GGA-PBEsol run on CdSiN2 in P3m1, #156 finished: V/N = 12.1 Å^3/atom
PET-OMat-S (machine-learned potential) run on FeBC in P63mc, #186, -0.5% biaxial strain parallel to (11-20) finished: strain energy per atom = 0.449 meV atom⁻¹, mean in-plane stress (negative in compression) = -1.848 GPa
PET-OMat-S (machine-learned potential) run on GdCoAgB2 in I-4m2 finished: second-order elastic constant C44 = 75.67 GPa, ν_H = 0.303, speed of sound (longitudinal, polycrystalline) = 5.127 km s⁻¹, transverse wave speed c_T in a polycrystalline solid = 2.723 km s⁻¹, Debye temperature from elastic constants = 385.1 K
SCAN run on PdPtLi4F12 in R-3m, #166 finished: effective mass of electrons = 2.80 m_e
r²SCAN run on TiRuIr2Si8 in P2/m, at 4 GPa finished: unit cell dimension a = 6.311 Å, lattice constant b = 3.815 Å, c-axis lattice parameter = 7.762 Å, density ρ = 6.966 g cm⁻³, average nearest-neighbor distance = 2.452 Å, average distance from the Ir site to its 8 nearest neighbors = 2.447 Å
MACE-MPA-0 (machine-learned potential) run on Ta2Zn2O7 in Fd-3m, #227 finished: V/N = 12.5 Å^3/atom
PET-OMAD-S (machine-learned potential) run on AlGa2PAs2 in I-4m2, #119, -2.4% biaxial strain parallel to (100) finished: V/N = 21.2 Å^3/atom
GFN1-xTB (tight binding) run on ordered MoS0.25Se1.75 in Pm, #6 (remark: doubtful: it relaxed to a cell whose proportions differ from the given one's by over 8%) finished: effective mass of electrons = 1.01 m_e
GFN1-xTB (tight binding) run on Sn2Si3CGe4 in R3m, #160 finished: V/N = 22.2 Å^3/atom
GGA-PBE run on Ni3Fe6BaAs5 in P63/mmc, #194 finished: unit cell dimension a = 6.975 Å, c-axis lattice parameter = 10.84 Å
PET-OMAD-S (machine-learned potential) run on Al3Sc2YN6 in P3m1, #156 finished: V/N = 10.2 Å^3/atom
GGA-PBEsol run on Fe2MoB4 in Immm, #71 finished: V/N = 8.1 Å^3/atom; vs observed: volume = 8.47 Å³/atom (diffraction)
r²SCAN run on CoFe in Pm-3m, #221, same cell size and shape as FePd finished: average nearest-neighbor distance = 2.632 Å, average distance from the Co site to its 8 nearest neighbors = 2.632 Å
DFT-LDA run on PbSrZr2O6 in Fm-3m finished: bulk modulus B_0 = 180 GPa
GGA-PBE run on ordered W0.6Mo0.4Si2 in Fmmm, #69 (remark: doubtful: it includes the strain energy of another functional's geometry) finished: heat of formation = -0.40 eV atom⁻¹
PET-OMAD-S+D3(BJ) (machine-learned potential) run on ordered Hf0.75Zr0.25O2 in C2/m, #12, -3% biaxial (001) strain at constant perpendicular cell length finished: strain energy per atom = 34.99 meV atom⁻¹, mean in-plane stress (negative in compression) = -14.74 GPa
r²SCAN run on AlRuTi5C3 in R3m, #160, +3% uniaxial deformation along [0001], cell otherwise fixed finished: theoretical bandgap energy = 0.00 eV
GGA-PBEsol run on TiZrHf2O8 in Amm2, #38 finished: unit cell dimension a = 3.529 Å, lattice constant b = 7.040 Å, c-axis lattice parameter = 10.34 Å, density ρ = 8.069 g cm⁻³, average nearest-neighbor distance = 1.999 Å
GGA-PBE run on Cd3SSeTe in Imm2 finished: theoretical direct band gap = 0.553 eV
mBJ run on ZnIn2Se4 (zinc indium selenide) in I-4, #82, +2% biaxial strain parallel to (001) finished: theoretical bandgap energy = 1.91 eV; vs observed: unstrained ZnIn2Se4 (defect chalcopyrite, I-4): band gap = 1.82 eV (photoelectric)
GGA-PBEsol run on TiCu2Cs2Se4 in P42/mcm, #132, at 2 gigapascals finished: effective mass of electrons = 0.71 m_e
GGA-PBEsol run on Ca2Ge2Se3Te3 in Cm finished: unit cell dimension a = 16.26 Å, lattice constant b = 4.792 Å, c-axis lattice parameter = 7.213 Å, density ρ = 5.084 g cm⁻³, average nearest-neighbor distance = 2.731 Å, conventional unit-cell parameter β = 100.8 degrees
MACE-MPA-0 (machine-learned potential) run on CuS in P42/mmc, +1% uniaxial strain along [110] finished: strain energy per atom = 0.115 meV atom⁻¹, uniaxial stress (+ tensile, − compressive) = 0.205 GPa
WC run on Al3Pt2 in P-3m1, #164, at 15 gigapascals finished: V/N = 14.9 Å^3/atom
optB88-vdW run on GaInPSb in R3m, #160, at 3 gigapascals finished: bulk modulus B_0 = 64 GPa
PBE+D3(BJ) run on PtTaS4 in C2/m, #12 finished: heat of formation = -0.67 eV atom⁻¹
DFT-LDA run on AlGaIn2O6 in Cm, #8, under uniaxial strain of +0.75% in the [010] direction finished: strain energy per atom = 0.285 meV atom⁻¹, uniaxial stress (+ tensile, − compressive) = 1.411 GPa
PW91 run on ordered Ga0.5In0.5As in P4/mmm, #123 finished: DOS within ~0.2 eV of E_F = 0.372 states/eV per atom, average band velocity magnitude at E_F = 9.095 10⁵ m/s
GGA-PBE run on MnInO3 in P63/mmc, #194 finished: net magnetization = 0.79 μB/atom
SevenNet-l3i5 (machine-learned potential) run on PbTiO3 in R3m finished: heat of formation = -2.31 eV atom⁻¹; vs observed: PbTiO3 (macedonite, P4mm): formation enthalpy = -1198.7 kJ/mol (298.15 K)
r²SCAN+rVV10 run on RuMoN in I-4m2, #119 finished: DOS within ~0.2 eV of E_F = 0.785 states/eV per atom
PET-OMAD-S (machine-learned potential) run on CdK2SiSe4 in I-4, #82, under uniaxial strain of +1% in the [110] direction (remark: without LO-TO splitting) finished: ω_max(Γ) = 408 cm-1